Simulation summary

Task: estimate the r2SCAN result for yttrium gallium lead silicide (YGaPbSi) [No. 123].
Answer: atomic volume 22 Å3/atom

Task: estimate the r2SCAN result for intermetallic CoNi5 [No. 189] (biaxially strained by -1% in the (0001) plane).
Answer: atomic volume 10 Å3/atom

Task: estimate the SevenNet-l3i5 (machine-learned potential) result for delafossite silver aluminate [No. 166] ([11-20] axis strained uniaxially by +1.5%).
Answer: atomic volume 12 Å3/atom
Measurements on unstrained AgAlO2 (P63/mmc) find a volume of 11.09 Å³/atom (diffraction).

Q: What does HSE06 give for intermetallic Eu2MgZnAl6 [No. 21]?
A: The atomic volume is 22 Å3/atom.

Task: estimate the r²SCAN+D3(BJ)-ATM result for zinc nitride (Zn3N2) [No. 164].
Answer: atomic volume 11 Å3/atom

Task: estimate the PET-OMat-S (machine-learned potential) result for magnesium lead mercury telluride (MgPb3Hg2Te6) [No. 5].
Answer: atomic volume 42 Å3/atom

Task: estimate the r2SCAN result for silver cadmium aluminum selenide (AgCd2AlSe4) [No. 1] (P1 ordering, 54% unlike pairs).
Answer: atomic volume 27 Å3/atom

Task: estimate the r²SCAN+D3(BJ) result for zirconium trisulfide (ZrS3) [No. 63] ([001] axis strained uniaxially by +1.5%).
Answer: atomic volume 21 Å3/atom

Task: estimate the rigid-ion Morse (force field) result for ordered Zr0.5Ti0.5O2 [No. 47] ([010] axis strained uniaxially by -2.4%).
Answer: atomic volume 12 Å3/atom

Task: estimate the HSE06 result for zirconium titanium cobalt silicide (Zr2TiCo2Si3) [No. 36].
Answer: atomic volume 15 Å3/atom

Task: estimate the MACE-MPA-0 (machine-learned potential) result for UCoGa [P-62m] (+0.8% biaxial strain in the (0001) plane).
Answer: atomic volume 17 Å3/atom

Q: What does r²SCAN+D3(BJ) give for AuAgBr5 [C2/m] (-1.6% biaxial strain in the (100) plane)?
A: The atomic volume is 31 Å3/atom.

Q: What does vdW-DF2 give for intermetallic PdNiInSn [No. 99] ([001] axis strained uniaxially by -2.4%)?
A: The atomic volume is 21 Å3/atom.

Q: What does HSE06 give for L10 TiIr ([001] axis strained uniaxially by -0.8%)?
A: The atomic volume is 15 Å3/atom.
When unstrained TiIr (P4/mmm) is measured, the volume is 14.74 Å³/atom (diffraction).

Q: What does MACE-MPA-0 (machine-learned potential) give for LiCoN [Pmn21]?
A: The atomic volume is 10 Å3/atom.

Task: estimate the r²SCAN+D3(BJ) result for NbPtS2Se2 [No. 6] (at 3 GPa).
Answer: atomic volume 19 Å3/atom

Task: estimate the r2SCAN result for BeCN2 [No. 122].
Answer: atomic volume 9 Å3/atom

Q: What does PBEsol give for Ru2NiCuAl2 [P4mm] (-0.5% uniaxial strain along [100])?
A: The atomic volume is 12 Å3/atom.

Q: What does r2SCAN give for barium calcium tin oxide (Ba3CaSn2O9) [No. 164] (biaxially strained by -3% in the (10-10) plane)?
A: The atomic volume is 15 Å3/atom.

Task: estimate the r²SCAN+D3(BJ) result for AsS2 [No. 12] ([010] axis strained uniaxially by -1%).
Answer: atomic volume 23 Å3/atom

Task: estimate the r²SCAN+rVV10 result for ordered Sn2.5Si0.5C2 [No. 160] (at 2 GPa).
Answer: atomic volume 17 Å3/atom

Task: estimate the r2SCAN result for Ti2Co3NiSiGe3 [No. 1] ([100] axis strained uniaxially by +2%).
Answer: atomic volume 14 Å3/atom

Q: What does r²SCAN+rVV10+SOC give for zirconium dodecaboride (ZrB12) [No. 225]?
A: The atomic volume is 8 Å3/atom.
In experiments on it, the volume is 7.82 Å³/atom (293 K, diffraction).

Q: What does PBEsol give for AuGa2PSe2 [No. 119]?
A: The atomic volume is 23 Å3/atom.